First-principles data

With DFT-r2SCAN, we obtain for orthorhombic NbTi (space group Cmmm, No. 65) a cell volume per atom of 17.7 Å^3/atom.

With r2SCAN+rVV10, we obtain for triclinic BiCoO5As (space group P-1, No. 2) a cell volume per atom of 13.0 Å^3/atom.

With DFT-r2SCAN, we obtain for monoclinic Mo2Ti2C3 (space group C2/m, No. 12) a cell volume per atom of 11.3 Å^3/atom.

With DFT-r2SCAN, we obtain for orthorhombic AgTiO5P (space group Pna21, No. 33) a cell volume per atom of 12.9 Å^3/atom.

Calculations on tetragonal GaMnNi2 (space group I4/mmm, No. 139) with r2SCAN+rVV10 yield a cell volume per atom of 11.8 Å^3/atom.

Calculations on cubic HfCa6O8 (space group Fm-3m, No. 225) with r2SCAN+rVV10 yield a cell volume per atom of 14.3 Å^3/atom.

With r2SCAN+rVV10, we obtain for orthorhombic BaH2 (non-spin-polarized) a cell volume per atom of 18.1 Å^3/atom. As measured, BaH2 (Pnma) has a volume of 18.54 Å³/atom (diffraction).

With r2SCAN+rVV10, we obtain for HgCd2Te2Se (space group Cm) a cell volume per atom of 32.5 Å^3/atom.

With DFT-r2SCAN, we obtain for tetragonal Sn2Pd9Hf (space group P4/mmm, No. 123) a cell volume per atom of 15.9 Å^3/atom.

Calculations on monoclinic ScSb3Te6 (space group P21/m, No. 11) with r2SCAN+rVV10 yield a cell volume per atom of 32.4 Å^3/atom.

With OFR2, we obtain for Hf2TiN3 (space group P-3m1) a cell volume per atom of 10.8 Å^3/atom.

Calculations on tetragonal MoLa2O5 (space group P4/m, No. 83) with DFT-r2SCAN yield a cell volume per atom of 15.2 Å^3/atom.

Calculations on orthorhombic Co2Ca3O7 (space group Cmc21, No. 36) with DFT-r2SCAN yield a cell volume per atom of 10.8 Å^3/atom.

With DFT-HSE06, we obtain for monoclinic TiLi5P3 (space group C2/c, No. 15) a cell volume per atom of 16.4 Å^3/atom.

Calculations on monoclinic ZnAg2GeTeS3 (space group Cm, No. 8) with DFT-r2SCAN yield a cell volume per atom of 23.4 Å^3/atom.

With DFT-r2SCAN, we obtain for tetragonal Al2MgLa3 (space group P4/mmm, No. 123) a cell volume per atom of 29.0 Å^3/atom.